Simulation summary

crystal, space group, functional, K0 [GPa], experiment
TaV2Mo5, I4/mmm, PBEsol, 251, -
WC-type NbN, -, PET-OMAD-S (machine-learned potential), 295, "NbN (hexagonal epsilon-NbN, P63/mmc): bulk modulus 373.3 GPa (ceramic, 300 K, ultrasonic interferometry)"
YTlSe3, R3m, MACE-MPA-0+D3(BJ) (machine-learned potential), 37, -
MgTl2SnS4, I-42m, PET-OMAD-S (machine-learned potential), 31, -
Hf3VC4, Pmmm, PET-OMat-S (machine-learned potential), 240, -
Pd10CoNi, I4/mmm, PET-OMat-S (machine-learned potential), 160, -
Ag2ZnSiTe4, I-4, PET-OMat-S (machine-learned potential), 41, -
W2V3MoCr2, I4mm, PBEsol, 259, -